Computed values

| Crystal | Space group | System | Functional | Remark | Result | measured |
|---|---|---|---|---|---|---|
| ordered In0.75Ga0.25Se | Pm, monoclinic | ultrathin sheet, 2 layers | PBE+D3(BJ) | doubtful | IP 5.70 eV | - |
| antifluorite Li2S | Fm-3m | (111) surface, 9.9 Å film | DFT-PBEsol | - | CBM depth below vacuum 1.08 eV | - |
| wurtzite Si0.5Ge0.5 | - | neutral Si interstitial, 48-atom cell, Ge-rich | PET-OMat-S (machine-learned potential) | - | formation energy 2.74 eV | - |
| ordered Cd0.8Hg0.2Te | Imm2, orthorhombic | - | PET-OMat-S (machine-learned potential) | - | E_f -0.40 eV per atom | - |
| ordered Mg0.5Zn0.5Ga2O4 | F-43m, cubic | - | PW91 | - | hole effective mass mh* harmonically averaged over directions 2.238 m_e; energy relative to the composition-weighted average of MgGa2O4 and ZnGa2O4 in their Fd-3m forms -1.546 meV atom⁻¹ | - |
| TaWS2Se2 | P3m1, trigonal | - | DFT-PBE | doubtful | density of electronic states g(E) within roughly 0.4 eV on either side of the Fermi level 0.354 states/eV per atom | - |
| ordered WS0.5Se1.5 | P21/m, monoclinic | ultrathin sheet, 2 layers | PBE+D3(BJ) | - | cleavage energy 0.57 J/m^2 | - |
| Fe2CoPd(1 1 0) slab | P4/mmm, tetragonal | 3.9 Å film | DFT-PBE | - | magnetic moment 2.04 μB per atom | - |
| TiMoC2 | R-3m, rhombohedral | neutral C vacancy, 28-atom cell, from the pure elements | DFT-PBE | - | formation energy -0.35 eV | - |
| ZrPt3Si4 | Pm, monoclinic | neutral Pt vacancy (site 1 of 3), 32-atom cell | DFT-r2SCAN | - | density of electronic states g(E) within roughly 0.4 eV on either side of the Fermi level 0.353 states/eV per atom | - |
| Cd3WN4 | Pmn21, orthorhombic | - | PET-OMat-S (machine-learned potential) | - | bulk modulus 110 GPa | - |
| Ruddlesden–Popper Sr3Ti2O7 | I4/mmm | La substituting for Sr (12-fold site), 1 in 12 | DFT-PBEsol | doubtful: the moment doesn't fit the electron count, so bands are partly filled on this k-mesh | total spin moment ms of the cell 0.540 μB; highest spin magnetic moment among all atomic sites 0.044 μB | - |
| wurtzite indium antimonide | P63mc, hexagonal | - | DFT (LDA) | - | V/N 33.7 Å³ per atom | InSb (F-43m): volume = 34.12 Å³/atom (diffraction) |
| CaAl2Si2(11-20) slab | P-3m1, trigonal | 6.2 Å film | DFT-PBEsol | - | electron work function 4.22 eV | - |
| MnP (manganese phosphide) | - | (100)-oriented film, about 8 Å thick | DFT (LDA) | - | density of electronic states g(E) within roughly 0.2 eV on either side of the Fermi level 1.011 states/eV per atom | - |
| InGaSe2 | R3m | sheet, 3 layers | PBE+D3(BJ) | - | calculated VBM–CBM gap 0.74 eV | - |
| ordered Ta0.75Nb0.25C | Pm-3m, cubic | - | DFT-PBE | - | lattice constant a 4.479 Å | - |
| Li4B2O5 | C2/c, monoclinic | - | MACE-MPA-0 (machine-learned potential) | - | V/N 9.3 Å³ per atom | - |
| Pt2GeSi | Pmc21 | (010) surface, 18.0 Å film | DFT (LDA) | doubtful | density of electronic states g(E) within roughly 0.2 eV on either side of the Fermi level 0.377 states/eV per atom | - |
| GaSb | I-4m2 | (100) surface, 16.6 Å film | PBE+D3(BJ)+SOC | - | electron work function 4.23 eV | GaSb (F-43m): work function = 4 eV (single crystal, (100) face, p-type) |
| MgCdHgZnS4 | P3 | - | PET-MAD-S 1.6 (machine-learned potential) | - | G_VRH 18.71 GPa; VRH Young's modulus 50.89 GPa; highest zone-center phonon frequency of the computed cell 371.6 1/cm; energy relative to the composition-weighted average of MgCd2ZnS4 and MgHg2ZnS4 in their P3m1 forms 0.077 meV atom⁻¹ | - |
| ordered Cd0.5Hg0.5S0.5Se0.5 | R3m, rhombohedral | - | MS2 | doubtful: the gap is so narrow that the bands may be crossed or inverted | calculated VBM–CBM gap 0.09 eV | - |
| CsNC | Amm2, orthorhombic | - | DFT-PBEsol | - | V/N 24.5 Å³ per atom | - |
| zinc-blende ZnS | - | - | DFT-PBEsol | - | V/N 19.6 Å³ per atom | volume = 19.84 Å³/atom (diffraction) |